niobium carbide (NbC) [P-6m2, #187] / DFT-PBE / B0 269 GPa; vs expt.: NbC (Fm-3m): bulk modulus 296 GPa
OsPb [P213, #198] / DFT-PBE / stiffness matrix element C11 171.3 GPa / stiffness matrix element C12 113.3 GPa / stiffness matrix element C44 -3.89 GPa
BiTi3 [P63/mmc, #194] / AM05 / N(E) within ~0.2 eV of EF 1.592 states/eV per atom
h-BN [P63/mmc], -1% uniaxial strain along [11-20] / DFT (LDA) / strain energy Es 2.353 meV per atom / uniaxial normal stress (compression negative) -8.748 GPa
GeSSe [P3m1, #156] / optB88-vdW / GH 18.44 GPa / modulus of elasticity (Hill average) 47.41 GPa / stiffness matrix element C11 113.7 GPa / stiffness matrix element C12 40.74 GPa / stiffness matrix element C13 18.37 GPa / stiffness matrix element C33 29.82 GPa
MnWO4 [P2/c] / SevenNet-0 (machine-learned potential) / atomic volume 12.2 Å³/atom; vs expt.: volume 11.50 Å³/atom (diffraction)
cobalt(II) telluride (CoTe) [P63/mmc, #194] / DFT-PBE / atomic volume 17.8 Å³/atom
NiPt3Si4 [Cmc21, #36], -3% biaxial strain in the (001) plane / DFT-PBEsol (remark: doubtful) / strain energy Es 26.88 meV per atom
As2LiSn2 [R-3m, #166] / PET-MAD-S 1.6 (machine-learned potential) (remark: without LO-TO splitting) / top zone-centre optical mode 231 cm-1
InScN2 [P-4m2], -1% biaxial strain in the (001) plane / DFT-PBEsol / strain energy Es 1.300 meV per atom / average in-plane stress (tensile positive) -1.347 GPa
SSeW [R3m, #160] / RPBE / calculated band gap Eg 0.86 eV; vs expt.: SSeW (R3m): optical gap 1.84 eV (film, 1 layer, photoluminescence band centre)
MnReSb2Yb [P3m1, #156] / MS2 (remark: 4f moments left out) / N(E) within ~0.2 eV of EF 0.470 states/eV per atom / spin polarization ratio near the Fermi energy 36.65 % / maximum atom-resolved spin moment 3.231 μ_B